DFT results

YVO4 (space group I41/amd) by DFT-PBEsol → static k value 11.5 [measured: static permittivity 9.9 (polycrystal, microwave dielectric measurement)]